First-principles data

Formula & Symmetry & System & Functional & Calculated E$_{gap}$ [eV] & observed \\
\hline
WC-type RuB & - & at 1.5 GPa & HSE12s & 0.00 & - \\
HfZr$_3$O$_8$ & P1 & - & DFT (PBEsol) & 3.87 & - \\
SnGe$_3$S$_4$ & Pmmm & - & PBEsol+SOC & 0.00 & Ge0.75Sn0.25S (Pnma): band gap = 1.4 eV (nanostructure, diffuse reflectance) \\
Ca3V2O8 & C2/m & -1.5% uniaxial strain along [010] & HSE06 hybrid DFT & 5.04 & unstrained Ca3V2O8 (R3c): optical gap = 3.5 eV (fundamental absorption boundary, optical absorption) \\